Relaxed structures from a DFT study of interstitial C in MoS2 (R3m)

They can include metastable forms and reference structures, such as a clean host or a free molecule. Learned potentials proposed many of the starting structures, and made any amorphous part.

A periodic cell (CMo16S32, charge -2), relaxed in r2SCAN+rVV10 with forces of up to 0.52 eV/Å left:
49
Lattice="6.3508 -3.6667 -6.1949 0 7.3333 -6.1949 6.3508 3.6667 6.1949" pbc="T T T"
S 6.421 3.689 -8.824
S 4.827 1.004 -7.701
S 7.878 1.009 -7.696
S 3.289 3.673 -7.703
S 9.41 3.679 -7.681
S 4.818 6.317 -7.701
S 7.893 6.312 -7.685
C 6.364 3.672 -7.148
Mo 3.182 1.834 -6.17
Mo 9.52 1.835 -6.157
Mo 6.352 7.328 -6.162
Mo 6.352 1.858 -6.03
Mo 4.787 4.57 -6.03
Mo 7.917 4.571 -6.008
S 6.348 -1.816 -4.733
S 1.609 6.405 -4.741
S 11.107 6.414 -4.72
S 4.72 0.87 -4.589
S 7.976 0.867 -4.582
S 3.117 3.649 -4.59
S 9.589 3.649 -4.569
S 4.746 6.475 -4.585
S 7.952 6.482 -4.571
S 6.343 3.662 -4.413
S 3.179 1.837 -1.593
S 6.35 1.795 -1.566
S 9.52 1.828 -1.589
S 4.729 4.604 -1.558
S 7.964 4.6 -1.564
S 6.344 7.327 -1.591
Mo 3.197 -0.012 -0.045
Mo 9.509 -0.011 -0.028
Mo 4.768 2.748 -0.033
Mo 7.934 2.747 -0.034
Mo 1.59 2.766 -0.039
Mo 11.111 2.766 -0.042
Mo 6.351 5.497 -0.03
Mo 4.75 8.238 -0.025
Mo 7.956 8.235 -0.043
S 3.173 1.827 1.512
S 9.529 1.835 1.516
S 6.35 1.859 1.542
S 4.785 4.568 1.542
S 7.921 4.571 1.535
S 6.358 7.339 1.517
S 4.731 2.729 4.592
S 7.965 2.731 4.578
S 6.35 5.531 4.579
Mo 6.352 3.665 6.121

A periodic cell (CMo16S32, charge -1, atomic moments summing to 0.8 μB), relaxed in r2SCAN+rVV10 with forces of up to 0.48 eV/Å left:
49
Lattice="6.3508 -3.6667 -6.1949 0 7.3333 -6.1949 6.3508 3.6667 6.1949" pbc="T T T"
S 6.326 3.531 -8.828
S 4.821 0.993 -7.68
S 7.882 0.996 -7.682
S 3.253 3.667 -7.7
S 9.452 3.666 -7.707
S 4.809 6.338 -7.719
S 7.895 6.342 -7.723
C 6.345 3.606 -7.171
Mo 3.179 1.835 -6.154
Mo 9.527 1.835 -6.157
Mo 6.354 7.328 -6.18
Mo 4.794 4.573 -6.067
Mo 7.908 4.57 -6.079
Mo 6.354 1.838 -6.011
S 6.358 -1.809 -4.719
S 1.617 6.433 -4.724
S 11.092 6.43 -4.726
S 4.716 0.869 -4.569
S 7.992 0.87 -4.57
S 3.135 3.667 -4.595
S 9.567 3.669 -4.602
S 4.757 6.462 -4.602
S 7.951 6.457 -4.608
S 6.355 3.679 -4.447
S 3.184 1.848 -1.586
S 6.353 1.813 -1.564
S 9.523 1.849 -1.585
S 4.744 4.606 -1.551
S 6.354 7.333 -1.579
S 7.963 4.605 -1.55
Mo 3.204 -0.002 -0.044
Mo 9.504 -0.002 -0.045
Mo 1.597 2.766 -0.026
Mo 4.772 2.754 -0.023
Mo 7.937 2.753 -0.022
Mo 11.112 2.764 -0.022
Mo 6.354 5.505 -0.012
Mo 4.76 8.245 -0.025
Mo 7.947 8.246 -0.021
S 3.185 1.829 1.521
S 6.354 1.848 1.542
S 9.522 1.826 1.522
S 6.352 7.348 1.535
S 4.786 4.575 1.553
S 7.92 4.573 1.555
S 4.745 2.742 4.595
S 7.962 2.741 4.595
S 6.353 5.539 4.594
Mo 6.356 3.679 6.13

A periodic cell (CMo16S32, charge +2), relaxed in r2SCAN+rVV10 with forces of up to 0.81 eV/Å left:
49
Lattice="6.3508 -3.6667 -6.1949 0 7.3333 -6.1949 6.3508 3.6667 6.1949" pbc="T T T"
S 6.366 -1.811 -7.708
S 4.8 0.941 -7.696
S 7.963 0.954 -7.717
S 3.235 3.708 -7.714
S 6.374 3.71 -7.712
S 9.465 3.664 -7.727
C 11.161 6.526 -7.287
Mo 7.958 -0.878 -6.177
Mo 1.644 4.625 -6.162
Mo 4.803 4.628 -6.152
Mo 7.964 4.627 -6.156
Mo 6.373 -3.61 -6.121
Mo 4.805 -0.889 -6.13
Mo 3.219 1.881 -6.148
Mo 6.383 1.879 -6.149
S 6.396 -1.784 -4.575
S 4.801 0.96 -4.588
S 7.984 0.954 -4.613
S 3.218 3.711 -4.589
S 6.386 3.708 -4.588
S 9.583 3.705 -4.637
S 11.159 6.428 -4.56
S 1.625 6.458 -4.598
S 4.798 6.457 -4.6
S 7.984 6.456 -4.59
S 4.799 9.211 -2.379
S 1.598 -0.87 -1.513
S 4.806 -0.877 -1.525
S 8.006 -0.869 -1.505
S 3.204 1.865 -1.537
S 6.403 1.863 -1.531
S 9.587 1.853 -1.505
S 4.807 4.6 -1.549
S 7.994 4.616 -1.519
S 6.491 7.322 -1.534
Mo 3.21 0.033 0.027
Mo 6.394 0.033 0.035
Mo 4.802 2.783 0.011
Mo 7.996 2.787 0.029
Mo 3.233 5.517 0.024
Mo 6.378 5.517 0.029
Mo 4.805 8.295 -0.02
Mo 9.585 0.054 0.079
S 3.18 1.873 1.544
S 6.416 1.874 1.55
S 9.564 1.88 1.622
S 4.802 4.602 1.592
S 7.976 4.622 1.589
S 6.38 7.374 1.557

A periodic cell (CMo32S64, charge -2), relaxed in r2SCAN+rVV10 with forces of up to 0.14 eV/Å left:
97
Lattice="-12.7017 0 0 -6.3508 -11 0 -6.3508 -3.6667 12.3898" pbc="T T T"
S -15.89 -9.173 1.52
S -12.7 -9.162 1.543
S -9.511 -9.171 1.521
S -6.35 -9.147 1.474
S -14.285 -6.415 1.543
S -11.113 -6.414 1.542
S -7.938 -6.425 1.541
S -4.761 -6.426 1.542
S -9.535 -3.659 1.54
S -3.163 -3.659 1.544
S -12.698 -3.649 1.52
S -11.097 -0.924 1.472
S -7.947 -0.907 1.541
S -4.752 -0.907 1.543
S -1.597 -0.92 1.479
S -6.35 -3.664 1.554
S -19.014 -10.987 3.599
S -12.701 -10.993 4.686
S -14.306 -8.259 4.692
S -11.095 -8.258 4.689
S -15.872 -5.502 4.687
S -12.7 -5.478 4.689
S -9.528 -5.5 4.686
S -6.349 -5.524 4.69
S -7.959 -2.735 4.69
S -4.74 -2.736 4.689
S -15.964 -10.982 4.758
S -9.437 -10.984 4.751
S -17.493 -8.332 4.758
S -7.904 -8.329 4.752
S -14.231 -2.68 4.753
S -11.167 -2.678 4.753
C -19.047 -10.997 5.266
Mo -12.7 -12.832 6.232
Mo -12.7 -7.331 6.231
Mo -17.463 -4.581 6.232
Mo -7.936 -4.581 6.232
Mo -22.223 -12.83 6.278
Mo -15.878 -12.829 6.281
Mo -14.294 -10.088 6.257
Mo -11.104 -10.088 6.253
Mo -19.05 -7.334 6.281
Mo -15.884 -7.334 6.258
Mo -9.515 -7.335 6.254
Mo -14.289 -4.572 6.254
Mo -11.11 -4.572 6.254
Mo -19.05 -12.803 6.403
Mo -20.613 -10.096 6.4
Mo -17.487 -10.095 6.41
S -12.698 -11.005 7.792
S -14.281 -8.244 7.792
S -11.117 -8.245 7.789
S -15.881 -5.493 7.793
S -12.699 -5.504 7.789
S -9.518 -5.495 7.791
S -6.349 -5.477 7.795
S -7.919 -2.758 7.795
S -4.778 -2.757 7.794
S -15.828 -11.017 7.865
S -9.569 -11.015 7.858
S -17.456 -8.198 7.865
S -7.944 -8.201 7.859
S -14.326 -2.778 7.86
S -11.074 -2.778 7.861
S -19.053 -10.999 8.007
S -22.217 -12.825 10.8
S -19.051 -12.838 10.828
S -15.885 -12.827 10.802
S -12.7 -12.818 10.774
S -20.645 -10.077 10.828
S -17.457 -10.078 10.827
S -14.285 -10.061 10.815
S -11.113 -10.061 10.816
S -19.052 -7.341 10.801
S -15.857 -7.339 10.814
S -12.698 -7.33 10.834
S -9.541 -7.338 10.818
S -17.452 -4.587 10.773
S -14.27 -4.591 10.815
S -11.127 -4.591 10.818
S -7.949 -4.587 10.777
Mo -14.286 -11.906 12.339
Mo -11.114 -11.906 12.339
Mo -17.454 -6.417 12.337
Mo -7.944 -6.416 12.342
Mo -15.869 -3.67 12.338
Mo -9.529 -3.67 12.342
Mo -6.349 -3.664 12.324
Mo -20.638 -11.914 12.371
Mo -17.464 -11.914 12.37
Mo -19.051 -9.165 12.37
Mo -15.873 -9.163 12.379
Mo -12.699 -9.163 12.384
Mo -9.525 -9.163 12.381
Mo -14.286 -6.415 12.383
Mo -11.113 -6.415 12.385
Mo -12.699 -3.666 12.381

A periodic cell (CMo32S64, charge -1, atomic moments summing to 0.8 μB), relaxed in r2SCAN+rVV10:
97
Lattice="-12.7017 0 0 -6.3508 -11 0 -6.3508 -3.6667 12.3898" pbc="T T T"
S -6.347 -9.128 1.447
S -15.886 -9.162 1.498
S -12.701 -9.157 1.523
S -9.516 -9.163 1.501
S -14.287 -6.41 1.528
S -11.116 -6.41 1.529
S -7.938 -6.422 1.522
S -4.761 -6.421 1.521
S -9.536 -3.652 1.528
S -6.35 -3.659 1.538
S -3.165 -3.652 1.527
S -12.701 -3.644 1.515
S -11.091 -0.899 1.456
S -7.947 -0.899 1.52
S -4.754 -0.899 1.521
S -1.606 -0.902 1.456
S -19.069 -11.107 3.611
S -15.945 -11 4.739
S -12.701 -10.996 4.687
S -9.459 -10.997 4.745
S -17.496 -8.313 4.738
S -14.306 -8.256 4.69
S -11.099 -8.257 4.692
S -7.913 -8.315 4.743
S -15.87 -5.498 4.697
S -12.703 -5.478 4.705
S -9.535 -5.501 4.699
S -6.352 -5.521 4.694
S -7.961 -2.741 4.695
S -4.742 -2.74 4.696
S -14.235 -2.699 4.775
S -11.171 -2.7 4.774
C -19.062 -11.057 5.259
Mo -12.703 -12.834 6.237
Mo -14.299 -10.088 6.25
Mo -12.703 -7.334 6.236
Mo -17.468 -4.583 6.24
Mo -7.938 -4.584 6.24
Mo -22.23 -12.837 6.287
Mo -15.878 -12.838 6.285
Mo -11.108 -10.087 6.253
Mo -19.055 -7.337 6.276
Mo -15.89 -7.341 6.253
Mo -9.517 -7.34 6.256
Mo -14.293 -4.58 6.273
Mo -11.113 -4.579 6.272
Mo -19.053 -12.828 6.431
Mo -20.611 -10.095 6.372
Mo -17.5 -10.099 6.361
S -15.846 -11.007 7.844
S -12.705 -11 7.792
S -9.563 -11.007 7.85
S -17.46 -8.221 7.849
S -14.288 -8.249 7.791
S -11.121 -8.248 7.793
S -15.89 -5.507 7.801
S -12.703 -5.517 7.807
S -9.516 -5.505 7.802
S -6.352 -5.486 7.8
S -7.92 -2.758 7.802
S -4.784 -2.758 7.803
S -7.945 -8.216 7.856
S -14.341 -2.786 7.881
S -11.063 -2.786 7.881
S -19.051 -10.99 7.987
S -22.212 -12.814 10.778
S -19.051 -12.828 10.808
S -15.889 -12.814 10.78
S -12.701 -12.806 10.757
S -20.641 -10.068 10.812
S -17.46 -10.068 10.813
S -14.289 -10.051 10.798
S -11.112 -10.05 10.797
S -19.051 -7.334 10.792
S -15.864 -7.331 10.806
S -12.701 -7.325 10.819
S -9.538 -7.331 10.805
S -17.453 -4.582 10.768
S -14.27 -4.589 10.796
S -11.13 -4.589 10.797
S -7.948 -4.582 10.768
Mo -14.292 -11.897 12.32
Mo -11.11 -11.895 12.317
Mo -17.463 -6.412 12.335
Mo -7.939 -6.413 12.334
Mo -15.863 -3.655 12.318
Mo -9.538 -3.655 12.32
Mo -6.349 -3.649 12.306
Mo -20.638 -11.905 12.353
Mo -17.465 -11.906 12.354
Mo -19.052 -9.156 12.36
Mo -15.876 -9.156 12.366
Mo -12.701 -9.156 12.365
Mo -9.526 -9.155 12.365
Mo -14.288 -6.408 12.368
Mo -11.114 -6.408 12.368
Mo -12.701 -3.66 12.359

A periodic cell (CMo16S32, charge -1, atomic moments summing to 0.8 μB), relaxed in r2SCAN+rVV10 with forces of up to 0.47 eV/Å left:
49
Lattice="6.3508 -3.6667 -6.1949 0 7.3333 -6.1949 6.3508 3.6667 6.1949" pbc="T T T"
Mo 6.32 3.653 -12.274
S 6.375 3.689 -7.744
S 9.584 3.743 -7.68
S 8.017 6.417 -7.7
C 11.108 6.356 -7.171
Mo 4.766 -0.922 -6.18
Mo 6.349 1.836 -6.217
Mo 1.588 4.585 -6.158
Mo 4.766 4.589 -6.207
Mo 7.942 4.585 -6.154
Mo 9.557 7.323 -6.067
Mo 11.118 4.588 -6.011
S 4.766 0.932 -4.652
S 7.935 0.909 -4.673
S 4.764 6.431 -4.66
S 6.363 -1.793 -4.608
S 9.479 3.619 -4.569
S 3.198 3.658 -4.642
S 6.332 3.657 -4.64
S 1.628 6.419 -4.602
S 7.898 6.417 -4.595
S 11.118 6.429 -4.447
S 4.767 -0.917 -1.579
S 3.157 1.825 -1.6
S 6.375 1.825 -1.6
S 1.585 4.599 -1.585
S 4.765 4.622 -1.601
S 7.947 4.598 -1.586
S 11.116 4.563 -1.564
S 9.507 7.356 -1.551
S 9.573 1.754 -1.524
S 12.658 1.758 -1.528
S 6.294 7.412 -1.487
S 7.864 10.082 -1.512
Mo 4.768 2.762 -0.065
Mo 3.172 -0.005 -0.025
Mo 6.359 -0.003 -0.021
Mo 1.565 2.748 -0.045
Mo 7.967 2.748 -0.044
Mo 3.174 5.514 -0.022
Mo 6.361 5.516 -0.026
Mo 9.535 5.504 -0.023
S 3.153 1.846 1.468
S 6.38 1.85 1.471
S 4.77 4.607 1.475
S 7.949 4.579 1.521
S 9.52 1.879 1.592
S 6.404 7.287 1.625
S 4.738 2.614 3.562

A periodic cell (CMo16S32, charge -1, net moment 1 μB), relaxed in HSE06 with forces of up to 0.25 eV/Å left:
49
Lattice="6.3508 -3.6667 -6.1949 0 7.3333 -6.1949 6.3508 3.6667 6.1949" pbc="T T T"
S 6.325 3.532 -8.809
S 4.821 0.994 -7.661
S 7.881 0.996 -7.663
S 3.253 3.668 -7.681
S 9.452 3.666 -7.688
S 4.809 6.339 -7.7
S 7.895 6.343 -7.704
C 6.345 3.606 -7.171
Mo 3.179 1.834 -6.154
Mo 9.527 1.834 -6.157
Mo 6.354 7.327 -6.18
Mo 4.794 4.572 -6.067
Mo 7.908 4.569 -6.079
Mo 6.355 1.837 -6.011
S 6.358 -1.809 -4.739
S 1.617 6.433 -4.743
S 11.092 6.43 -4.746
S 4.716 0.869 -4.588
S 7.992 0.87 -4.589
S 3.135 3.667 -4.614
S 9.567 3.669 -4.621
S 4.757 6.462 -4.622
S 7.951 6.457 -4.627
S 6.355 3.679 -4.466
S 3.184 1.849 -1.567
S 9.523 1.849 -1.566
S 0.002 1.873 -1.582
S 6.354 7.333 -1.56
S 6.353 1.813 -1.545
S 4.743 4.606 -1.532
S 7.962 4.606 -1.531
Mo 3.205 -0.003 -0.044
Mo 9.504 -0.003 -0.045
Mo 1.598 2.766 -0.026
Mo 4.773 2.753 -0.023
Mo 7.937 2.752 -0.022
Mo 11.112 2.763 -0.022
Mo 6.354 5.504 -0.012
Mo 4.76 8.244 -0.025
Mo 7.947 8.246 -0.021
S 3.186 1.829 1.501
S 6.354 1.848 1.523
S 9.522 1.826 1.503
S 4.786 4.575 1.534
S 7.92 4.573 1.535
S 6.352 7.348 1.516
S 4.744 2.743 4.614
S 7.962 2.742 4.614
Mo 6.356 3.678 6.13

A periodic cell (CMo16S32, charge -2), relaxed in HSE06 with forces of up to 0.16 eV/Å left:
49
Lattice="6.3508 -3.6667 -6.1949 0 7.3333 -6.1949 6.3508 3.6667 6.1949" pbc="T T T"
S 6.42 3.689 -8.805
S 4.827 1.005 -7.682
S 7.877 1.01 -7.677
S 3.289 3.674 -7.684
S 9.409 3.679 -7.662
S 4.818 6.318 -7.682
S 7.892 6.313 -7.666
C 6.364 3.672 -7.148
Mo 3.182 1.833 -6.17
Mo 9.52 1.834 -6.157
Mo 6.353 7.327 -6.162
Mo 6.352 1.858 -6.03
Mo 4.788 4.569 -6.03
Mo 7.917 4.571 -6.008
S 6.348 -1.816 -4.752
S 1.609 6.405 -4.76
S 11.107 6.414 -4.74
S 4.72 0.87 -4.608
S 7.976 0.867 -4.601
S 3.117 3.649 -4.609
S 9.589 3.649 -4.588
S 4.746 6.475 -4.604
S 7.952 6.482 -4.59
S 6.343 3.662 -4.433
S 3.179 1.837 -1.574
S 9.519 1.829 -1.57
S 6.343 7.328 -1.572
S 6.35 1.796 -1.547
S 4.728 4.605 -1.539
S 7.964 4.601 -1.545
Mo 3.198 -0.013 -0.045
Mo 9.509 -0.012 -0.028
Mo 4.768 2.747 -0.033
Mo 7.935 2.746 -0.034
Mo 1.59 2.765 -0.039
Mo 11.112 2.765 -0.042
Mo 6.351 5.497 -0.03
Mo 4.751 8.237 -0.025
Mo 7.956 8.235 -0.043
S 3.173 1.827 1.492
S 9.529 1.835 1.497
S 6.35 1.859 1.523
S 4.786 4.568 1.522
S 7.921 4.571 1.516
S 6.358 7.339 1.498
S 4.73 2.73 4.611
S 7.964 2.732 4.597
S 6.349 5.532 4.598
Mo 6.353 3.664 6.121

A periodic cell (CMo16S32, charge -1, net moment 1 μB), relaxed in DD-RSH-CAM with forces of up to 0.22 eV/Å left:
49
Lattice="6.3508 -3.6667 -6.1949 0 7.3333 -6.1949 6.3508 3.6667 6.1949" pbc="T T T"
S 6.325 3.532 -8.808
S 4.821 0.994 -7.66
S 7.881 0.996 -7.663
S 3.253 3.668 -7.681
S 9.452 3.666 -7.687
S 4.809 6.339 -7.7
S 7.895 6.343 -7.704
C 6.345 3.606 -7.171
Mo 3.179 1.834 -6.154
Mo 9.527 1.834 -6.157
Mo 6.354 7.327 -6.18
Mo 4.794 4.572 -6.067
Mo 7.909 4.569 -6.079
Mo 6.355 1.837 -6.011
S 6.358 -1.809 -4.739
S 1.617 6.433 -4.743
S 11.092 6.43 -4.746
S 4.716 0.869 -4.589
S 7.992 0.87 -4.59
S 3.135 3.667 -4.614
S 9.567 3.669 -4.621
S 4.757 6.462 -4.622
S 7.951 6.457 -4.628
S 6.355 3.679 -4.466
S 3.184 1.849 -1.567
S 9.523 1.849 -1.566
S 0.001 1.873 -1.582
S 6.354 7.333 -1.56
S 6.353 1.813 -1.545
S 4.743 4.607 -1.531
S 7.962 4.606 -1.53
Mo 3.205 -0.003 -0.044
Mo 9.505 -0.003 -0.045
Mo 1.598 2.766 -0.026
Mo 4.773 2.753 -0.023
Mo 7.937 2.752 -0.022
Mo 11.112 2.763 -0.022
Mo 6.354 5.504 -0.012
Mo 4.76 8.244 -0.025
Mo 7.947 8.246 -0.021
S 3.186 1.829 1.501
S 6.354 1.848 1.523
S 9.522 1.826 1.502
S 4.786 4.575 1.533
S 7.92 4.573 1.535
S 6.352 7.348 1.516
S 4.744 2.743 4.614
S 7.962 2.742 4.615
Mo 6.356 3.678 6.13

A periodic cell (CMo16S32, charge -2), relaxed in DD-RSH-CAM with forces of up to 0.19 eV/Å left:
49
Lattice="6.3508 -3.6667 -6.1949 0 7.3333 -6.1949 6.3508 3.6667 6.1949" pbc="T T T"
S 6.42 3.689 -8.804
S 4.827 1.005 -7.681
S 7.877 1.01 -7.677
S 3.289 3.674 -7.683
S 9.409 3.679 -7.662
S 4.818 6.318 -7.681
S 7.892 6.313 -7.666
C 6.364 3.672 -7.148
Mo 3.182 1.833 -6.17
Mo 9.52 1.834 -6.157
Mo 6.353 7.327 -6.162
Mo 6.352 1.858 -6.03
Mo 4.788 4.569 -6.03
Mo 7.918 4.571 -6.008
S 6.348 -1.816 -4.752
S 1.609 6.405 -4.76
S 11.107 6.414 -4.74
S 4.72 0.87 -4.609
S 7.976 0.867 -4.602
S 3.117 3.649 -4.61
S 9.589 3.649 -4.589
S 4.746 6.475 -4.604
S 7.952 6.482 -4.59
S 6.343 3.662 -4.433
S 3.179 1.838 -1.574
S 9.519 1.829 -1.569
S 6.343 7.328 -1.572
S 6.35 1.796 -1.547
S 4.728 4.605 -1.538
S 7.964 4.601 -1.545
Mo 3.198 -0.013 -0.045
Mo 9.509 -0.012 -0.028
Mo 4.768 2.747 -0.033
Mo 7.935 2.746 -0.034
Mo 1.59 2.765 -0.039
Mo 11.112 2.765 -0.042
Mo 6.351 5.497 -0.03
Mo 4.751 8.237 -0.025
Mo 7.956 8.235 -0.043
S 3.173 1.827 1.492
S 9.529 1.835 1.497
S 6.35 1.859 1.522
S 4.786 4.568 1.522
S 7.921 4.571 1.516
S 6.358 7.339 1.497
S 4.73 2.73 4.611
S 7.964 2.732 4.597
S 6.349 5.532 4.599
Mo 6.353 3.664 6.121

A periodic cell (CMo16S32, charge -1, net moment 1 μB), relaxed in HSE06 with forces of up to 0.25 eV/Å left:
49
Lattice="6.3508 -3.6667 -6.1949 0 7.3333 -6.1949 6.3508 3.6667 6.1949" pbc="T T T"
Mo 6.321 3.652 -12.274
S 3.156 3.69 -7.727
S 6.375 3.69 -7.725
S 9.584 3.744 -7.661
S 8.016 6.418 -7.681
C 11.108 6.356 -7.171
Mo 4.766 -0.923 -6.18
Mo 6.349 1.836 -6.217
Mo 1.589 4.584 -6.158
Mo 4.767 4.588 -6.207
Mo 7.942 4.584 -6.154
Mo 9.557 7.322 -6.067
Mo 11.118 4.587 -6.011
S 4.766 0.932 -4.671
S 7.935 0.909 -4.692
S 3.198 3.658 -4.661
S 6.332 3.657 -4.659
S 4.764 6.431 -4.679
S 6.363 -1.793 -4.627
S 9.479 3.619 -4.588
S 1.628 6.419 -4.621
S 7.899 6.417 -4.614
S 11.118 6.429 -4.466
S 4.766 -0.917 -1.56
S 3.157 1.826 -1.581
S 6.374 1.825 -1.581
S 1.584 4.599 -1.566
S 4.765 4.623 -1.582
S 7.947 4.599 -1.567
S 9.572 1.755 -1.505
S 12.658 1.759 -1.509
S 11.116 4.563 -1.545
S 6.294 7.413 -1.468
S 7.864 10.083 -1.493
Mo 4.768 2.761 -0.065
Mo 3.173 -0.006 -0.025
Mo 6.359 -0.004 -0.021
Mo 1.566 2.747 -0.045
Mo 7.968 2.747 -0.044
Mo 3.174 5.513 -0.022
Mo 6.361 5.516 -0.026
Mo 9.536 5.503 -0.023
S 3.153 1.846 1.449
S 6.38 1.85 1.452
S 4.77 4.607 1.456
S 7.949 4.579 1.501
S 9.52 1.879 1.573
S 6.404 7.287 1.606
S 4.737 2.615 3.581

A periodic cell (CMo16S32, charge -1, net moment 1 μB), relaxed in DD-RSH-CAM with forces of up to 0.22 eV/Å left:
49
Lattice="6.3508 -3.6667 -6.1949 0 7.3333 -6.1949 6.3508 3.6667 6.1949" pbc="T T T"
Mo 6.321 3.652 -12.274
S 7.935 0.933 -7.761
S 3.155 3.69 -7.726
S 6.375 3.69 -7.725
S 9.584 3.744 -7.66
S 8.016 6.418 -7.681
C 11.108 6.356 -7.171
Mo 4.766 -0.923 -6.18
Mo 6.349 1.836 -6.217
Mo 1.589 4.584 -6.158
Mo 4.767 4.588 -6.207
Mo 7.943 4.584 -6.154
Mo 9.557 7.322 -6.067
Mo 11.118 4.587 -6.011
S 4.766 0.932 -4.672
S 7.935 0.909 -4.692
S 3.198 3.658 -4.662
S 6.332 3.657 -4.66
S 4.764 6.431 -4.679
S 6.363 -1.793 -4.628
S 9.479 3.619 -4.589
S 1.628 6.419 -4.621
S 7.899 6.417 -4.614
S 11.118 6.429 -4.466
S 4.766 -0.917 -1.56
S 3.157 1.826 -1.581
S 6.374 1.825 -1.58
S 4.765 4.623 -1.582
S 7.947 4.599 -1.567
S 9.572 1.755 -1.505
S 12.658 1.759 -1.509
S 11.116 4.563 -1.545
S 6.294 7.413 -1.468
S 7.864 10.083 -1.492
Mo 4.768 2.761 -0.065
Mo 3.173 -0.006 -0.025
Mo 6.359 -0.004 -0.021
Mo 1.566 2.747 -0.045
Mo 7.968 2.747 -0.044
Mo 3.174 5.513 -0.022
Mo 6.361 5.516 -0.026
Mo 9.536 5.503 -0.023
S 3.153 1.846 1.449
S 6.38 1.85 1.452
S 4.77 4.607 1.456
S 7.949 4.579 1.501
S 9.52 1.879 1.573
S 6.404 7.287 1.605
S 4.737 2.615 3.581

A periodic cell (CMo16S32, charge -1, atomic moments summing to 0.8 μB), relaxed in r2SCAN+rVV10 with forces of up to 0.32 eV/Å left:
49
Lattice="6.3508 -3.6667 -6.1949 0 7.3333 -6.1949 6.3508 3.6667 6.1949" pbc="T T T"
S 6.475 3.711 -8.819
S 4.81 0.995 -7.716
S 7.897 0.986 -7.701
S 3.263 3.67 -7.72
S 9.429 3.679 -7.68
S 7.894 6.331 -7.687
S 4.803 6.355 -7.711
C 6.404 3.691 -7.167
Mo 3.182 1.838 -6.177
Mo 9.524 1.835 -6.154
Mo 6.349 7.334 -6.161
Mo 6.345 1.863 -6.066
Mo 4.79 4.568 -6.078
Mo 7.931 4.585 -6.008
S 6.326 -1.816 -4.723
S 1.593 6.397 -4.728
S 11.09 6.413 -4.721
S 4.728 0.883 -4.603
S 7.959 0.879 -4.595
S 9.589 3.65 -4.568
S 3.133 3.66 -4.608
S 4.742 6.456 -4.6
S 7.949 6.487 -4.57
S 6.338 3.664 -4.445
S 3.174 1.839 -1.581
S 6.343 1.806 -1.555
S 9.51 1.834 -1.588
S 7.952 4.598 -1.559
S 6.339 7.325 -1.585
S 4.731 4.598 -1.549
Mo 3.187 -0.004 -0.03
Mo 9.503 -0.005 -0.029
Mo 4.76 2.747 -0.016
Mo 1.588 2.758 -0.024
Mo 7.932 2.751 -0.023
Mo 11.101 2.768 -0.043
Mo 6.346 5.498 -0.019
Mo 4.752 8.24 -0.02
Mo 7.947 8.233 -0.041
S 3.165 1.827 1.531
S 9.527 1.839 1.521
S 7.924 4.578 1.541
S 6.358 7.338 1.526
S 6.347 1.857 1.553
S 4.78 4.57 1.554
S 4.728 2.732 4.594
S 7.955 2.739 4.591
S 6.347 5.526 4.592
Mo 6.339 3.662 6.128
